Calculated properties

formula; symmetry; system; method; volume per atom [A^3/atom]; experimental value
AuCd; P213; -; r2SCAN; 19.3; AuCd (Pm-3m): volume 18.30 Å³/atom (diffraction)
Ag3BiS3; P-1; -; r²SCAN+D4; 21.8; -
As4TeSeS3; P2_1; -; r²SCAN+D4; 27.9; -
NaVWO6; P-3; -; r2SCAN; 12.5; -
ZnMnS2; Pmc21; -; r2SCAN; 20.5; -
Ti3W2Mo4C9; R-3m; -; r2SCAN; 10.2; -
Ni2SBr2; P6_3/mmc; -; r²SCAN+rVV10; 19.2; -
As2S3; P63cm; -; r²SCAN+rVV10; 25.5; As2S3 (P21/c): volume 23.38 Å³/atom (diffraction)
Hf2WB6; R-3m; -; PBE; 9.5; -
Pd6In2B; P-3m1; -; r2SCAN; 15.2; -
Rb2LiMoCl6; P-3m1; -; r²SCAN+U+rVV10; 25.5; -
BiAuO2; C2/c; -; r2SCAN; 19.3; -
molybdenum(III) oxide; Immm; -; r²SCAN+U; 12.5; -
indium(III) selenide; R3m; -; r2SCAN; 28.3; volume 27.25 Å³/atom (diffraction)
Li4AgI5; I4/m; -; HSEsol; 26.3; -
Cu3Pd4O8; Immm; -; r2SCAN; 13.2; -
SrCdO2; I4_1/amd; -; HSE06; 15.0; -
Ti2MnCo; Fm-3m; spin-unpolarized; r2SCAN; 12.8; -
LaMg2H7; P4_12_12; -; r2SCAN; 9.8; -
Be2Cr3F13; R-3m; -; r²SCAN+U; 19.2; -
copper chromium diselenide; P3m1; -; r2SCAN; 19.1; CuCrSe2 (R3m): volume 18.89 Å³/atom (diffraction)
rubidium manganese bromide; Cmcm; -; r²SCAN+U; 30.2; RbMnBr3 (P63/mmc): volume 31.43 Å³/atom (diffraction)
CaEuTh2P4; R-3m; -; r2SCAN; 25.9; -
Sr2NiH5; Pmn2_1; -; r2SCAN; 12.9; -